Computed values

Formula & Space group & Functional & Result & lab value \\
\hline
Ca4NS & P2/m & r2SCAN+rVV10 & number of electrons in occupied 2p states per N atom 4.9; nitrogen 2p band centre (filled states only, Fermi level at zero) -2.59 eV; number of electrons in occupied 3p states per S atom 5.4; sulfur 3p band centre (filled states only, Fermi level at zero) -4.49 eV & - \\
Cd$_{23}$Th$_{6}$ & No. 225 & DFT (r2SCAN) & relative change in magnetic moment per unit volumetric strain, (dM/M)/(dV/V) -0.24; inverse volume compressibility 71.8 GPa & - \\
Al$_{4}$Ga$_{2}$PtLa & No. 123 & DFT (r2SCAN) & real part of the relative permittivity at 633 nm 2.3; ε$_{2}$ at 633 nm 19 & - \\
α-scandium & - & DFT (r2SCAN) & cell volume per atom 24.9 Å³/atom & volume = 24.81 Å³/atom (diffraction) \\